First-principles data

We ran LDA on FeCoPt2B4 (space group Pm) (on the lattice of FeCoNi2B4) and found that its calculated band gap is 0.00 eV. We ran PBE0 on zinc-blende boron phosphide (space group F-43m) and found that its calculated smallest direct gap is 5.137 eV. In the lab, BP (F-43m) shows a smallest direct gap of 4.25 eV (film, photo- and electroreflectance). We ran PBEsol on orthorhombic Al2SnO5 (space group Cmcm) ((001) biaxial strain, ε = -0.8%) and found that its electron effective mass is 0.38 electron masses. When hexagonal Nb2SeS (space group P-6m2) is calculated with r²SCAN+D3(BJ)-ATM, the formation energy is -0.93 eV per atom. When tetragonal Ba2CaReS6 (space group I4/m) is calculated with PBEsol, the lattice constant a is 6.853 Å, the lattice constant c is 10.18 Å, the density is 4.817 g/cm³, the mean distance to the nearest neighbour is 2.536 Å, the shortest distance from S to its first shell of neighbours is 2.337 Å and the longest distance from S to its first shell of neighbours is 2.372 Å. When AuIn2 (space group Fm-3m) (+0.5% biaxial strain in the (001) plane) is calculated with PBEsol+D3(BJ), the volume is 22.5 Å³ per atom. As measured, unstrained AuIn2 (Fm-3m) has a volume of 22.91 Å³/atom (diffraction). We ran LDA+U on K2SrC2O6 (space group R-3m) and found that its bulk modulus is 59 GPa. We ran PBE on Y2Sc3AlN6 (space group C2/m) (at 15 GPa) (remark: doubtful: the gap is so narrow that the bands may be crossed or inverted) and found that its calculated smallest direct gap is 0.905 eV.